{"formula": "rutile SnO2", "sg": "P42/mnm", "case": "+1.6% uniaxial strain along [001]", "xc": "DFT (PBEsol)", "lattice constant a [Å]": 4.734, "lattice constant c [Å]": 3.257, "density [g/cm³]": 6.856, "mean distance to the nearest neighbour [Å]": 2.054, "shortest distance from O to its first shell of neighbours [Å]": 2.054, "longest distance from O to its first shell of neighbours [Å]": 2.080, "experiment": "unstrained SnO2 (cassiterite, P42/mnm): density = 7.02 g/cm³ (mean value for mineral); unstrained SnO2 (tetragonal, P42/mnm): a = 4.737, c = 3.185 Å"}
{"formula": "Ta2W3Ge2Si8", "sg": "Fmm2", "xc": "DFT (r2SCAN)", "lattice constant a [Å]": 4.609, "lattice constant b [Å]": 23.04, "lattice constant c [Å]": 7.995, "density [g/cm³]": 10.04, "mean distance to the nearest neighbour [Å]": 2.638, "shortest distance from Ta to its first shell of neighbours [Å]": 2.641}
{"formula": "In3P2As", "sg": "Cc", "case": "uniaxial strain ∥ [001]: -1%", "xc": "DFT (PBEsol)", "lattice constant a [Å]": 7.270, "lattice constant b [Å]": 12.66, "lattice constant c [Å]": 7.203, "density [g/cm³]": 5.100, "mean distance to the nearest neighbour [Å]": 2.554, "shortest distance from In to its first shell of neighbours [Å]": 2.541}
{"formula": "BaV2Ta2O9", "sg": "Cmc21", "xc": "PBE+U", "lattice constant a [Å]": 25.14, "lattice constant b [Å]": 5.657, "lattice constant c [Å]": 5.565}
{"formula": "SrFe3O4", "sg": "R-3c", "xc": "PBE+U", "lattice constant a [Å]": 8.360, "lattice constant c [Å]": 10.22}
{"formula": "Sr4MgTi3O10", "sg": "Cm", "xc": "DFT (PBEsol)", "lattice constant a [Å]": 5.423, "lattice constant b [Å]": 5.415, "lattice constant c [Å]": 17.41, "density [g/cm³]": 4.407, "mean distance to the nearest neighbour [Å]": 2.064, "β of the conventional cell [°]": 90.05}
{"formula": "NiCu4", "sg": "C2/m", "xc": "DFT (PBE)", "lattice constant a [Å]": 8.449, "lattice constant b [Å]": 2.551, "lattice constant c [Å]": 6.246, "density [g/cm³]": 8.874, "mean distance to the nearest neighbour [Å]": 2.529, "β of the conventional cell [°]": 119.5}
{"formula": "HfSn3O8", "sg": "Pmmm", "case": "P = 3 GPa", "xc": "DFT (PBEsol)", "lattice constant a [Å]": 3.533, "lattice constant b [Å]": 5.049, "lattice constant c [Å]": 7.214, "density [g/cm³]": 8.551, "mean distance to the nearest neighbour [Å]": 2.174, "shortest distance from O to its first shell of neighbours [Å]": 2.173}
{"formula": "ordered Sn0.125Ge0.125Si0.75", "sg": "Cm", "case": "+0.8% (010) biaxial strain", "xc": "DFT (PBE)", "lattice constant a [Å]": 13.36, "lattice constant b [Å]": 3.982, "lattice constant c [Å]": 6.979, "density [g/cm³]": 3.268, "mean distance to the nearest neighbour [Å]": 2.414, "shortest distance from Ge to its first shell of neighbours [Å]": 2.403}
{"formula": "AgTe3", "sg": "Im-3m", "case": "uniaxial strain ∥ [111]: +1.5%", "xc": "DFT (PBE)", "lattice constant a [Å]": 6.154, "density [g/cm³]": 6.995, "mean distance to the nearest neighbour [Å]": 3.077, "shortest distance from Ag to its first shell of neighbours [Å]": 3.077, "longest distance from Ag to its first shell of neighbours [Å]": 3.077, "mean transverse strain [%]": -0.562}
{"formula": "WMo2", "sg": "P-3m1", "case": "-1% (0001) biaxial strain", "xc": "DFT (r2SCAN)", "lattice constant a [Å]": 4.427, "lattice constant c [Å]": 2.763, "density [g/cm³]": 13.31, "mean distance to the nearest neighbour [Å]": 2.715, "shortest distance from W to its first shell of neighbours [Å]": 2.718, "longest distance from W to its first shell of neighbours [Å]": 2.763}
{"formula": "SnSSe", "sg": "P63mc", "case": "-0.75% (0001) biaxial strain", "xc": "PBE+D3(BJ)", "lattice constant a [Å]": 3.722, "lattice constant c [Å]": 11.99, "density [g/cm³]": 5.305, "mean distance to the nearest neighbour [Å]": 2.635, "shortest distance from S to its first shell of neighbours [Å]": 2.607, "longest distance from S to its first shell of neighbours [Å]": 2.607}
{"formula": "Pd6Ge2Si", "sg": "P-62m", "case": "+3.6% (0001) biaxial strain", "xc": "DFT (PBE)", "lattice constant a [Å]": 6.939, "lattice constant c [Å]": 3.276, "density [g/cm³]": 9.870, "mean distance to the nearest neighbour [Å]": 2.561, "shortest distance from Si to its first shell of neighbours [Å]": 2.455, "longest distance from Si to its first shell of neighbours [Å]": 2.685}
{"formula": "Ba3HfNb2O9", "sg": "P4/mmm", "xc": "DFT (r2SCAN)", "lattice constant a [Å]": 4.115, "lattice constant c [Å]": 12.40, "density [g/cm³]": 7.279, "mean distance to the nearest neighbour [Å]": 2.224}
{"formula": "Co2B", "sg": "I4/mcm", "xc": "DFT (PBE)", "lattice constant a [Å]": 4.949, "lattice constant c [Å]": 4.253, "density [g/cm³]": 8.205, "mean distance to the nearest neighbour [Å]": 2.126, "shortest distance from B to its first shell of neighbours [Å]": 2.126, "longest distance from B to its first shell of neighbours [Å]": 2.127, "experiment": "a = 5.016, c = 4.22 Å (CuAl2 type, X-ray powder diffraction), density = 8100 kg/m³"}
{"formula": "InGa5Al2Se8", "sg": "P3m1", "xc": "PBE+D3(BJ)", "lattice constant a [Å]": 3.790, "lattice constant c [Å]": 32.21, "density [g/cm³]": 4.761, "mean distance to the nearest neighbour [Å]": 2.490}
{"formula": "HfVSe4", "case": "two-dimensional crystal, -1% uniaxial strain along the shortest lattice vector", "xc": "DFT (PBEsol)", "lattice constant a [Å]": 3.478, "lattice constant b [Å]": 6.113, "mean distance to the nearest neighbour [Å]": 2.536, "height between the outermost atoms [Å]": 3.241, "shortest distance from Hf to its first shell of neighbours [Å]": 2.622, "longest distance from Hf to its first shell of neighbours [Å]": 2.631}
{"formula": "cubic BaZrO3", "sg": "Pm-3m", "xc": "DFT (PBE)", "lattice constant a [Å]": 4.236, "density [g/cm³]": 6.042, "mean distance to the nearest neighbour [Å]": 2.293, "experiment": "a = 4.185 Å (cubic), density = 6.232 g/cm³ (perovskite type, X-ray cell volume)"}
{"formula": "ordered Mg0.8Cd0.2O", "sg": "Immm", "xc": "DFT (PBEsol)", "lattice constant a [Å]": 3.040, "lattice constant b [Å]": 4.359, "lattice constant c [Å]": 15.39, "density [g/cm³]": 4.717, "mean distance to the nearest neighbour [Å]": 2.102, "shortest distance from Mg to its first shell of neighbours [Å]": 2.059}
{"formula": "BaCaLuAsO6", "sg": "P42/mmc", "case": "-1% (001) biaxial strain", "xc": "DFT (PBE)", "lattice constant a [Å]": 5.653, "lattice constant c [Å]": 8.096, "density [g/cm³]": 6.717, "mean distance to the nearest neighbour [Å]": 2.082, "shortest distance from As to its first shell of neighbours [Å]": 1.856, "longest distance from As to its first shell of neighbours [Å]": 1.877}
{"formula": "In3GaTeSe3", "sg": "P3m1", "case": "-2.4% (0001) biaxial strain", "xc": "PBE+D3(BJ)", "lattice constant a [Å]": 3.932, "lattice constant c [Å]": 33.93, "density [g/cm³]": 5.692, "mean distance to the nearest neighbour [Å]": 2.633, "shortest distance from Te to its first shell of neighbours [Å]": 2.776, "longest distance from Te to its first shell of neighbours [Å]": 2.777}
{"formula": "WTaS4", "sg": "P-3m1", "xc": "rVV10", "lattice constant a [Å]": 3.289, "lattice constant c [Å]": 24.77, "density [g/cm³]": 7.057, "mean distance to the nearest neighbour [Å]": 2.469}
{"formula": "ThCr2Si2-type BaNi2As2", "case": "+2.25% (001) biaxial strain", "xc": "DFT (PBEsol)", "lattice constant a [Å]": 4.178, "lattice constant c [Å]": 11.29, "density [g/cm³]": 6.819, "mean distance to the nearest neighbour [Å]": 2.566, "shortest distance from Ba to its first shell of neighbours [Å]": 3.432, "longest distance from Ba to its first shell of neighbours [Å]": 3.511, "experiment": "unstrained BaNi2As2 (ThCr2Si2 type, I4/mmm): a = 4.136, c = 11.66 Å (single crystal, 200 K, single-crystal neutron diffraction)"}
{"formula": "PbZrO2Se", "sg": "P4/mmm", "case": "P = 7.5 GPa", "xc": "DFT (PBEsol)", "lattice constant a [Å]": 4.083, "lattice constant c [Å]": 5.243, "density [g/cm³]": 7.779, "mean distance to the nearest neighbour [Å]": 2.326, "shortest distance from Se to its first shell of neighbours [Å]": 2.621, "longest distance from Se to its first shell of neighbours [Å]": 2.887}
{"formula": "CoCuAl2", "sg": "P4/mmm", "xc": "DFT (PBEsol)", "lattice constant a [Å]": 2.854, "lattice constant c [Å]": 5.928, "density [g/cm³]": 6.066, "mean distance to the nearest neighbour [Å]": 2.478}
{"formula": "SbNbTe4", "sg": "P-6m2", "xc": "PBE+D3(BJ)", "lattice constant a [Å]": 3.678, "lattice constant c [Å]": 14.15, "density [g/cm³]": 7.264, "mean distance to the nearest neighbour [Å]": 2.914, "shortest distance from Nb to its first shell of neighbours [Å]": 2.798, "longest distance from Nb to its first shell of neighbours [Å]": 2.798}
{"formula": "MnFeCoNi5", "sg": "Pmm2", "xc": "DFT (PBEsol)", "lattice constant a [Å]": 3.478, "lattice constant b [Å]": 3.530, "lattice constant c [Å]": 6.970, "density [g/cm³]": 8.987, "mean distance to the nearest neighbour [Å]": 2.449, "shortest distance from Mn to its first shell of neighbours [Å]": 2.478}
{"formula": "K2FeNb5O15", "sg": "Cmmm", "xc": "PBE+U", "lattice constant a [Å]": 10.31, "lattice constant b [Å]": 15.37, "lattice constant c [Å]": 3.926}
{"formula": "Co2SSb2O", "sg": "Pm", "case": "-1.5% (010) biaxial strain", "xc": "DFT (PBE)", "lattice constant a [Å]": 4.630, "lattice constant b [Å]": 3.617, "lattice constant c [Å]": 5.635, "density [g/cm³]": 7.205, "mean distance to the nearest neighbour [Å]": 2.200, "shortest distance from S to its first shell of neighbours [Å]": 2.188}
{"formula": "CaFeGeO4", "sg": "Pnma", "xc": "PBE+U", "lattice constant a [Å]": 11.44, "lattice constant b [Å]": 6.496, "lattice constant c [Å]": 5.114}
{"formula": "BaCaGa4O8", "sg": "Imm2", "case": "-1% (001) biaxial strain", "xc": "DFT (PBEsol)", "lattice constant a [Å]": 8.112, "lattice constant b [Å]": 9.066, "lattice constant c [Å]": 5.201, "density [g/cm³]": 5.073, "mean distance to the nearest neighbour [Å]": 1.943, "shortest distance from Ga to its first shell of neighbours [Å]": 1.839, "experiment": "BaCaGa4O8 (Imm2): a = 8.254, b = 9.208, c = 5.161 Å (293 K, diffraction, on the paper's own axes)"}
{"formula": "ordered W0.5Mo0.5", "sg": "Pmm2", "case": "uniaxial strain ∥ [010]: +2.4%", "xc": "DFT (PBEsol)", "lattice constant a [Å]": 4.401, "lattice constant b [Å]": 4.552, "lattice constant c [Å]": 6.255, "density [g/cm³]": 14.83, "mean distance to the nearest neighbour [Å]": 2.698, "shortest distance from W to its first shell of neighbours [Å]": 2.697}